Simulation summary

crystal	space group	theory	remark	result	measured
cubic strontium fluoride	Fm-3m	PBEsol	-	direction-averaged optical dielectric constant 2.280; orientationally averaged refractive index in the long-wavelength limit 1.510; double refraction (ne − no) 0.000	electronic permittivity = 2.08 (square of refractive index, labelled sodium D line), refractive index = 1.442 (C1, at 589 nm)
tetragonal B2SbAs	P-4m2	PBE	doubtful	direction-averaged optical dielectric constant 10.94; orientationally averaged refractive index in the long-wavelength limit 3.308	-
ScAl2InN4	Pmmm	r²SCAN	-	direction-averaged optical dielectric constant 6.603; orientationally averaged refractive index in the long-wavelength limit 2.570	-
orthorhombic PdKCsBr4	Pmmm	r²SCAN	-	direction-averaged optical dielectric constant 2.846	-
orthorhombic Li2NaN3O6	Imm2	PBEsol	-	direction-averaged optical dielectric constant 2.590; orientationally averaged refractive index in the long-wavelength limit 1.609	-
SnSi2Ge3N8	Pm	PBEsol	-	direction-averaged optical dielectric constant 5.214	-
monoclinic SnGeSi2O8	Pm	PBEsol	-	direction-averaged optical dielectric constant 4.002; orientationally averaged refractive index in the long-wavelength limit 2.001	-
triclinic Si3GeN4O2	P1	PBE	-	direction-averaged optical dielectric constant 3.526; orientationally averaged refractive index in the long-wavelength limit 1.878	-
CsKAg4Cl4IBr	Pm	PBEsol	-	direction-averaged optical dielectric constant 3.507; orientationally averaged refractive index in the long-wavelength limit 1.873	-
monoclinic GaAlCl6	C2	PBE+D3(BJ)	-	direction-averaged optical dielectric constant 3.319; orientationally averaged refractive index in the long-wavelength limit 1.822	-
cubic Li3NaF4	Pm-3m	PBE	-	direction-averaged optical dielectric constant 1.983; orientationally averaged refractive index in the long-wavelength limit 1.408; double refraction (ne − no) 0.000	-
tetragonal Ba2SO	P4/mmm	PBEsol	-	direction-averaged optical dielectric constant 4.865; orientationally averaged refractive index in the long-wavelength limit 2.206	-
tetragonal GaAlN2	P4/mmm	PBEsol	-	direction-averaged optical dielectric constant 6.533	Al0.5Ga0.5N (alloy, P63mc): electronic permittivity = 4.4 (film, in the basal plane, infrared ellipsometry)
monoclinic GaAl2Sc3N6	C2/m	PBE	-	direction-averaged optical dielectric constant 8.307; orientationally averaged refractive index in the long-wavelength limit 2.882	-
CsRbSnCl6	F-43m	PBEsol	-	direction-averaged optical dielectric constant 2.983; orientationally averaged refractive index in the long-wavelength limit 1.727; double refraction (ne − no) 0.000	-
monoclinic Lu4S5O	C2	r²SCAN	-	direction-averaged optical dielectric constant 5.685; orientationally averaged refractive index in the long-wavelength limit 2.384	-